Calculated properties

crystal	symmetry	method	modulus of rigidity (G) [GPa]	modulus of elasticity [GPa]	experiment
Pb2HfO4	R-3m	r2SCAN+U	13	33	-
Sn2AlLiF12	R-3, #148	r²SCAN	34	74	-
Zr3Sr5F22	P21212, #18	r²SCAN	35	92	-
Cu3KO4	P4/mmm, #123	r2SCAN+U	32	81	-
Os6Ru45Mo4Ca	P-6m2, #187	r²SCAN	183	462	-
Ni3CuGe4	Pm	r²SCAN	34	91	-
SnAl6O11	C2/m, #12	r²SCAN	89	228	-
CaSnO3	R-3	r²SCAN	61	160	CaSnO3 (Pnma): shear modulus = 89.3 GPa (powder, ultrasonic interferometry)
Al4SiS8	F-43m, #216	r2SCAN+rVV10	38.4	98	-
Ga3Zr	Pm-3m, #221	r²SCAN	36	98	-
Bi2Mn2Ba	P-3m1, #164	r2SCAN+rVV10	22	56	-
Bi3Ba3K2	P63/mcm, #193	r2SCAN+rVV10	8	21	-
Cu7Pt2Mg4Ba2	R-3m, #166	r²SCAN	26	66	-
Sc2Hf5Nb3C10	P21/m	r²SCAN	194	462	-
Ti3W2Si3C	P63/mcm	r²SCAN	136	337	-
In2SiB6O12	R-3, #148	r²SCAN	29	72	-
ordered Ta0.75Nb0.25N	P-6m2, #187	r²SCAN	251	608	-
PbSe2	I4/mcm, #140	r2SCAN+rVV10	22	59	-
OsCoTaMg	F-43m, #216	r²SCAN	102	259	-
Al4OsRu5Hf2	P-3m1, #164	r²SCAN	93	245	-
Sc5Se5S3	P21	r2SCAN+rVV10	26	67	-
WScBaKO6	F-43m, #216	GGA-PBEsol	96	240	-
Mo3Ni2O8	P63mc, #186	r2SCAN+rVV10	48	134	-
HgRaTe2	I4/mcm, #140	r2SCAN+rVV10	13	33	-
Bi4Pd15La	P4/mmm, #123	r²SCAN	36	99	-
Zn4Cd3Cu2GeS10	Pmm2, #25	r2SCAN+rVV10	27	73	-
Nb6AsS7	P-6, #174	r²SCAN	54	137	-
Ir4TiHfSc2	Pm, #6	r²SCAN	80	212	-
TaGe	P213, #198	r²SCAN	99	253	-
ZnCu16Sr7O24	P1, #1	r2SCAN+U	47	123	-
Al3U	Pm-3m, #221	r²SCAN	69	164	-
Bi2Al4O9	Pbam	r²SCAN	79	194	-